Simulation summary

crystal  space group  case  experiment  functional  remark  result
CoAgRu2  P6/mmm  -  -  MACE-MPA-0 (machine-learned potential)  without LO-TO splitting  highest Γ-point phonon frequency 309 1/cm
GeSiTa  I4mm  -  -  r²SCAN  -  D(E) averaged from about 0.2 eV below to about 0.2 eV above E$_F$ 0.264 states/eV per atom; average v$_F$ 8.125 10⁵ m/s
Hf$_2$KO$_6$Ti  C2/m  -  -  MACE-MPA-0 (machine-learned potential)  without LO-TO splitting  highest Γ-point phonon frequency 620 1/cm
Ba3HfSn2O9  P4/mmm  -  -  GGA-PBE  -  mean atomic volume 14.6 A^3/atom
ZrS2  -  sheet  -  GGA-PBE  -  calculated smallest direct gap 1.699 eV
sidorenkite (CMnNa$_3$O$_7$P)  -  +1.6% axial strain along [010] at fixed cross-section  -  GGA-PBEsol  -  net spin moment 0.38 μ_B/atom
Ta2VC3  Immm  -  -  PW91  -  D(E) averaged from about 0.2 eV below to about 0.2 eV above E$_F$ 0.445 states/eV per atom
Ag$_2$Al$_2$Cu  I4/mmm  in the Co$_2$CuAl$_2$ lattice  -  GGA-PBEsol  -  calculated E$_g$ 0.00 eV
AlIn$_3$P$_4$  P$\bar{4}$m2  -  -  GGA-PBEsol  doubtful  direction-averaged optical dielectric constant 10.53; direction-averaged n(0) 3.246
cubic Pt2Mn4C  Fd-3m  -  -  GGA-PBE  -  mean atomic volume 13.2 A^3/atom
Sb$_2$SnZn  I$\bar{4}$2d  -  -  r²SCAN  -  mean atomic volume 31.5 A^3/atom
Al$_2$LaO$_6$Y  I$\bar{4}$2m  -4.5% axial strain in the [001] direction  -  GGA-PBEsol  -  unit cell dimension a 5.342 Å; unit-cell parameter c 7.206 Å; volumetric mass density 6.102 g/cm^3; average distance from each atom to its closest neighbor 1.963 Å; shortest Al–neighbor distance in the first coordination shell 1.802 Å; maximum distance from Al to its first-shell neighbors 1.923 Å
Ruddlesden-Popper O$_4$Sr$_2$Zr  -  biaxially strained by +0.8% in the (001) plane  -  GGA-PBE  -  calculated smallest direct gap 3.308 eV
Bi$_2$O$_8$TiW  C2  -  -  GGA-PBE  -  enthalpy of formation -2.02 eV atom⁻¹
CoNi$_2$Pd  F$\bar{4}$3m  -  -  EAM (force field)  -  elastic constant C$_{11}$ 128.4 GPa; elastic constant C$_{12}$ 144.5 GPa; elastic constant C$_{44}$ 87.59 GPa
Ge$_3$Si  P3m1  +2.4% axial strain in the [1$\bar{1}$00] direction  -  GGA-PBEsol  -  unit cell dimension a 4.026 Å; unit-cell parameter c 13.01 Å; volumetric mass density 4.542 g/cm^3; average distance from each atom to its closest neighbor 2.432 Å; shortest Ge–neighbor distance in the first coordination shell 2.418 Å; maximum distance from Ge to its first-shell neighbors 2.474 Å
ε-FeSi  -  -  band gap = 0.06 eV (cubic, single crystal, electrical resistivity)  HSEsol  doubtful: the step to a band edge, which was taken from another method's bands, may not hold here  calculated E$_g$ 1.32 eV
O$_5$V$_2$  I4/mmm  -  O5V2 (Pmmn): formation enthalpy = -1551.3 kJ/mol (298 K)  revPBE  doubtful: it includes the strain energy of another functional's geometry  enthalpy of formation -1.89 eV atom⁻¹
zinc-blende BP  -  -  highest zone-centre phonon = 794 cm⁻¹ (zinc blende, 300 K, Raman scattering)  GGA-PBE  without LO-TO splitting  highest Γ-point phonon frequency 800 1/cm
HfO$_8$Ti$_3$  C222  biaxially strained by -1.5% in the (100) plane  -  GGA-PBE  -  calculated smallest direct gap 2.187 eV
Cs$_2$F$_2$H$_2$Mg  I4/mmm  +1.5% axial strain in the [001] direction  -  GGA-PBEsol  -  unit cell dimension a 4.200 Å; unit-cell parameter c 14.84 Å; volumetric mass density 4.188 g/cm^3; average distance from each atom to its closest neighbor 2.291 Å; shortest Mg–neighbor distance in the first coordination shell 1.961 Å; maximum distance from Mg to its first-shell neighbors 2.100 Å
CaO$_9$Pb$_2$Zr$_3$  P4mm  -1.5% biaxial strain parallel to (001), zero out-of-plane strain  -  HSE  -  calculated E$_g$ 3.72 eV
Bi$_6$LiSe$_8$  R$\bar{3}$  -  -  PET-OMAD-S (machine-learned potential)  without LO-TO splitting  highest Γ-point phonon frequency 213 1/cm
AsGa$_5$N$_4$  R3m  -  -  GFN1-xTB (tight binding)  -  mean atomic volume 15.0 A^3/atom